manganese aluminum (MnAl) [Pm-3m, No. 221], +1% biaxial strain in (110), no Poisson relaxation / HSE06 / net magnetization: 1.81 μB per atom
KRbCd2Ir2Cl12 [C2, No. 5], under uniaxial strain of +1% in the [100] direction / r²SCANh / calculated energy band gap: 3.46 eV
Ca3Ga3Si2SbO14 [P321], -1.5% biaxial strain in the (0001) plane / HSE06 / out-of-plane strain ε_⊥ for the (0001) orientation: 1.039 %
CaIrO3-type iron sesquioxide / GGA-PBEsol (remark: doubtful) / average volume per atom: 8.6 Å^3/atom; vs expt.: Fe2O3 (R-3c): volume 10.06 Å³/atom (diffraction)
Cs2LiOsC6N6 [Fm-3m, No. 225] / HSE12 / net magnetization: 0.06 μB per atom
delta-Sb2Te, shear strain of +3% between the [11-20] and [1-100] directions / HSE06+D3(BJ) / calculated energy band gap: 0.00 eV
CoTa2Ge2 [C2/m, No. 12] / MACE-MPA-0 (machine-learned potential) (remark: without LO-TO splitting) / top zone-centre optical mode: 329 cm^-1
SiGe [P3m1] / rVV10 / m_e*: 0.26 mₑ